Computed values

According to MEAM (force field), LiMg (P-6m2) has a volume of 21 Å^3/atom.
According to MACE-MPA-0 (machine-learned potential), cubic double perovskite strontium chromium rhenium oxide (-0.5% (001) biaxial strain) has a volume of 12 Å^3/atom.
According to DFT (PBE), Ti$_7$Cu$_3$Al$_4$ (No. 99) has a volume of 15 Å^3/atom.
At the WC level, Hf$_2$ZrSiO$_8$ (No. 25) shows a volume of 11 Å^3/atom.
At the rigid-ion Morse (force field) level, SnGeO$_4$ (No. 216) shows a volume of 25 Å^3/atom.
According to DFT (PBEsol), BaSn$_3$O$_6$ (No. 160) has a volume of 14 Å^3/atom.
According to PBE+D3(BJ), ReSSe (P-3m1) (+2% biaxial strain in the (0001) plane) has a volume of 18 Å^3/atom.
According to DFT-LDA, elemental antimony (No. 166) has a volume of 28 Å^3/atom. Measurements on Sb (Pm-3m) find a volume of 31.55 Å³/atom (diffraction).
At the r2SCAN meta-GGA level, rock-salt titanium(IV) carbide shows a volume of 10 Å^3/atom. Experiment gives it a volume of 10.13 Å³/atom (diffraction).
At the DFT (PBE) level, Cu3Ni3P4Cl4 (Imm2) shows a volume of 17 Å^3/atom.
At the PBEsol+D3(BJ) level, NaLiS$_2$ (No. 156) shows a volume of 18 Å^3/atom.
According to RPBE+D3, SnMgO$_2$ (No. 99) (pressurized to 8 GPa) has a volume of 14 Å^3/atom.